DFT results

| formula | symmetry | system | theory | remark | result | measured |
|---|---|---|---|---|---|---|
| LiCl | Pm-3m | - | DFT-LDA | - | one-third of the trace of the high-frequency dielectric tensor 3.306; zero-frequency electronic refractive index (directional average) 1.818; birefringence (ne − no) 0.000 | LiCl (Fm-3m): electronic permittivity = 2.75; LiCl (NaCl type, Fm-3m): refractive index = 1.662 (at 589 nm, 291 K) |
| Ta2Pt2AlIn | P-4m2 | - | GGA-PBEsol | doubtful | one-third of the trace of the high-frequency dielectric tensor 22.39; zero-frequency electronic refractive index (directional average) 4.732 | - |
| Al8PAs3Sb4 | C2 | - | GGA-PBEsol | doubtful | one-third of the trace of the high-frequency dielectric tensor 10.93; zero-frequency electronic refractive index (directional average) 3.305 | - |
| InAl3SbAs3 | Pmm2 | - | GGA-PBEsol | doubtful | one-third of the trace of the high-frequency dielectric tensor 11.90; zero-frequency electronic refractive index (directional average) 3.449 | - |
| Ba2AsBr | R-3m | - | EV93 | - | one-third of the trace of the high-frequency dielectric tensor 5.235; zero-frequency electronic refractive index (directional average) 2.288 | - |
| willemite-II trisilicon tetranitride | I-43d | +1.5% (001) biaxial strain | DFT-LDA | - | one-third of the trace of the high-frequency dielectric tensor 4.738; zero-frequency electronic refractive index (directional average) 2.177; birefringence (ne − no) -0.013 | unstrained Si3N4 (P63/m): electronic permittivity = 4; unstrained Si3N4 (amorphous): refractive index = 2.05 (298 K) |
| CaAg2S2 | P-3m1 | - | GGA-PBEsol | doubtful | one-third of the trace of the high-frequency dielectric tensor 7.984; zero-frequency electronic refractive index (directional average) 2.826 | - |
| CsAuTeSe2 | C2/c | - | GGA-PBEsol | doubtful | one-third of the trace of the high-frequency dielectric tensor 9.867; zero-frequency electronic refractive index (directional average) 3.141 | - |
| Cs3KAg2P2 | Pm | - | GGA-PBEsol | doubtful | one-third of the trace of the high-frequency dielectric tensor 7.121; zero-frequency electronic refractive index (directional average) 2.668 | - |
| Sr2NiPtO6 | P-3m1 | - | GGA-PBEsol | doubtful | one-third of the trace of the high-frequency dielectric tensor 6.147; zero-frequency electronic refractive index (directional average) 2.479 | - |
| CsIBr2 | P63/mmc | - | GGA-PBEsol | - | one-third of the trace of the high-frequency dielectric tensor 2.701; zero-frequency electronic refractive index (directional average) 1.643; birefringence (ne − no) 0.503 | - |
| RbInAs | C2/m | - | GGA-PBEsol | doubtful | one-third of the trace of the high-frequency dielectric tensor 10.04; zero-frequency electronic refractive index (directional average) 3.168 | - |
| LiHg2GaSe4 | I-4 | - | GGA-PBEsol | doubtful | one-third of the trace of the high-frequency dielectric tensor 9.138; zero-frequency electronic refractive index (directional average) 3.023 | - |
| GeSiO4 | I41md | +3% biaxial strain in the (001) plane | r2SCAN+D3(BJ)-ATM | - | one-third of the trace of the high-frequency dielectric tensor 3.639; zero-frequency electronic refractive index (directional average) 1.908; birefringence (ne − no) 0.053 | - |
| sodium tellurate(VI) (Na2TeO4) | Cmcm | - | GGA-PBEsol | - | one-third of the trace of the high-frequency dielectric tensor 2.811; zero-frequency electronic refractive index (directional average) 1.677 | - |
| KGaBr6 | P1 | - | EV93 | - | one-third of the trace of the high-frequency dielectric tensor 2.955; zero-frequency electronic refractive index (directional average) 1.719 | - |
| cubic BaZrO3 | Pm-3m | -1% biaxial strain in the (110) plane | DFT-LDA | - | one-third of the trace of the high-frequency dielectric tensor 4.923; zero-frequency electronic refractive index (directional average) 2.219 | unstrained BaZrO3 (Pm-3m): electronic permittivity = 4 |
| Sc3InN4 | Pm-3m | +1% biaxial strain in the (001) plane | GGA-PBEsol | doubtful | one-third of the trace of the high-frequency dielectric tensor 12.58; zero-frequency electronic refractive index (directional average) 3.546 | - |
| CuBiO2 | P21/m | - | GGA-PBEsol | doubtful | one-third of the trace of the high-frequency dielectric tensor 7.421; zero-frequency electronic refractive index (directional average) 2.724 | - |
| BaSrPCl | R3m | - | GGA-PBEsol | doubtful | one-third of the trace of the high-frequency dielectric tensor 5.775; zero-frequency electronic refractive index (directional average) 2.403 | - |
| CaPbTe2 | P4/mmm | - | GGA-PBEsol | doubtful | one-third of the trace of the high-frequency dielectric tensor 15.58; zero-frequency electronic refractive index (directional average) 3.947 | - |
| YIn2AlN4 | P4/mmm | - | AK13 | doubtful | one-third of the trace of the high-frequency dielectric tensor 8.085; zero-frequency electronic refractive index (directional average) 2.843 | - |
| HfPdPb | F-43m | - | GGA-PBEsol | doubtful | one-third of the trace of the high-frequency dielectric tensor 21.88; zero-frequency electronic refractive index (directional average) 4.677 | - |
| α-sodium monouranate | - | [010], [100] shear strain component = +3% | r2SCAN+D4 | - | one-third of the trace of the high-frequency dielectric tensor 3.579; zero-frequency electronic refractive index (directional average) 1.892 | - |
| Sc2ZnGeO5 | P3m1 | - | AK13 | - | one-third of the trace of the high-frequency dielectric tensor 5.066; zero-frequency electronic refractive index (directional average) 2.251; birefringence (ne − no) -0.457 | - |
| CsSrBi | P4/nmm | - | GGA-PBEsol | doubtful | one-third of the trace of the high-frequency dielectric tensor 7.075; zero-frequency electronic refractive index (directional average) 2.660 | - |
| CdZn3S3Se | P3m1 | - | GGA-PBEsol | doubtful | one-third of the trace of the high-frequency dielectric tensor 6.692; zero-frequency electronic refractive index (directional average) 2.587 | - |
| SbPS2Se2 | P1 | - | GGA-PBEsol | doubtful | one-third of the trace of the high-frequency dielectric tensor 10.31; zero-frequency electronic refractive index (directional average) 3.211 | - |
| MgGa2GeN4 | Pmm2 | - | AK13 | - | one-third of the trace of the high-frequency dielectric tensor 5.011; zero-frequency electronic refractive index (directional average) 2.238 | - |
| Ag2BiSbO4 | C2 | at the lattice parameters of K2BiSbO4 | r2SCAN+D3(BJ) | - | one-third of the trace of the high-frequency dielectric tensor 5.070; zero-frequency electronic refractive index (directional average) 2.252 | - |
| KTlCdSnTe4 | I222 | - | GGA-PBEsol | doubtful | one-third of the trace of the high-frequency dielectric tensor 12.34; zero-frequency electronic refractive index (directional average) 3.514 | - |
| C16H22Br6F2N2Pb | P-1 | - | DFT-LDA | doubtful | one-third of the trace of the high-frequency dielectric tensor 4.064; zero-frequency electronic refractive index (directional average) 2.016 | - |